DFT results

## NaBC (space group P63/mmc, #194)
r2SCAN+D3(BJ)-ATM results
remark: without LO-TO splitting
highest phonon wavenumber at q = 0 (without LO–TO splitting): 1081 cm^-1

## Mg5S3Se2 (space group Cm), -1.2% biaxial strain in the (001) plane
DFT-HSE06 results
computed band-gap energy: 3.85 eV

## Hf5ZrO6 (space group P-6)
DFT-r2SCAN results
lowest zone-centre optic mode frequency (negative when imaginary): 129.9 cm^-1

## RhNiCuAl3 (space group P4mm, #99)
DFT (LDA) results
mean atomic volume: 12.3 Å3/atom

## Ti2AgNiAl2 (space group P-6m2, #187)
DFT-HSE06 results
density of states N(E) averaged over approximately EF ± 0.2 eV: 0.672 states/eV per atom

## ordered Sc0.5Al0.25Ga0.25N (space group C2/m, #12)
HSE06+BSE results
refractive index n at 589 nm with electron-hole interaction: 2.864

## ordered In0.125Ga0.875Se0.75S0.25 (space group P3m1, #156), +1% uniaxial strain along [11-20]
HSEsol+SOC results
computed minimum direct band gap: 1.561 eV

## SnSi3 (space group P-3m1)
DFT-HSE06 results
computed minimum direct band gap: 0.597 eV

## B2PSb (space group P-4m2, #115), on the lattice of B2PAs
AM05 results
computed band-gap energy: 0.33 eV

## YScIrNi (space group F-43m)
DFT-PBEsol results
electron-phonon resistivity at 300 K: 8.7 μΩ-cm

## LiSr2NSe (space group P4/mmm, #123), on the lattice of LiSr2NTe
DFT-PBEsol results
computed minimum direct band gap: 0.264 eV

## CaPd2As4 (space group I4/mmm)
DFT-HSE06 results
mean atomic volume: 22.5 Å3/atom

## diphosphorus triselenide (space group P-3m1, #164)
HSE12s results
computed band-gap energy: 0.45 eV

## In4NAs3 (space group P3m1, #156), at 4.5 GPa
DFT-r2SCAN results
mean atomic volume: 23.6 Å3/atom

## PbCO2Cl (space group C2/m), +2% biaxial strain in the (010) plane, other dimensions held
DFT-HSE06 results
computed band-gap energy: 4.37 eV

## ordered Ga0.25Al0.75N (space group R3m, #160)
LAK results
computed band-gap energy: 3.95 eV
observed: Ga0.25Al0.75N (alloy, P63mc): band gap 5.2 eV (film, doped, 295 K, photoluminescence)

## ZrO2 (space group Pca21), +1% biaxial strain in the (010) plane, other dimensions held
rigid-ion Morse (force field) results
strain energy: 4.535 meV/atom
average in-plane stress (tensile positive): 6.172 GPa

## Sr4SnPbO8 (space group C2/m, #12)
DFT-HSE06 results
computed minimum direct band gap: 3.539 eV

## CrRu2Pb (space group R-3m, #166), on the lattice of CrRu2Sn
DFT (LDA) results
density of states N(E) averaged over approximately EF ± 0.4 eV: 0.653 states/eV per atom
largest single-site spin moment (m_max): 2.180 μ_B

## MgIrRhAl (space group F-43m, #216)
MACE-MPA-0 (machine-learned potential) results
lowest zone-centre optic mode frequency (negative when imaginary): 167.5 cm^-1

## SiC (space group P-6m2)
ωB97X results
computed minimum direct band gap: 7.339 eV
observed: SiC (cubic, F-43m): smallest direct gap 6.0 eV (300 K)

## Na2YAsO4 (space group P2/m, #10)
DFT-HSE06 results
vt (polycrystal): 3.624 km s⁻¹
θD from the mean sound velocity: 510.4 K

## HfMn2Cu2Zn (space group Imm2)
DFT-HSE06 results
density of states N(E) averaged over approximately EF ± 0.4 eV: 0.405 states/eV per atom
ω_max(Γ) of the simulation cell: 346.8 cm^-1

## ScZrBi (space group P4/nmm)
DFT-r2SCAN results
formation energy from the elements: -0.60 eV per atom

## Na2MgHfTe4 (space group P2/m, #10)
PET-OMAD-S (machine-learned potential) results
incompressibility: 31 GPa

## Rb2ZrBr5I (space group I4mm, #107)
DFT-PBEsol results
remark: without LO-TO splitting
highest phonon wavenumber at q = 0 (without LO–TO splitting): 228 cm^-1

## VMnFeSn (space group F-43m)
DFT-HSE06 results
formation energy from the elements: 0.56 eV per atom

## SrAlF6 (space group Fm-3m)
HSEsol results
computed band-gap energy: 0.00 eV

## LaMnSbO6 (space group P312), -2% biaxial strain in the (10-10) plane
mBJ results
largest single-site spin moment (m_max): 2.561 μ_B

## ScCu3 (space group Fm-3m, #225), on the lattice of ScZn3
BEEF-vdW results
density of states N(E) averaged over approximately EF ± 0.2 eV: 0.724 states/eV per atom
mean Fermi velocity ⟨vF⟩: 4.749 10⁵ m/s

## BiNbO4 (space group Cmc21), +2% biaxial strain in the (001) plane
DFT-PBEsol results
mean atomic volume: 14.1 Å3/atom
observed: unstrained BiNbO4 (P-1): volume 13.55 Å³/atom (diffraction)

## PdAgO2 (space group R-3m)
TM results
density of states N(E) averaged over approximately EF ± 0.2 eV: 0.639 states/eV per atom
mean Fermi velocity ⟨vF⟩: 2.853 10⁵ m/s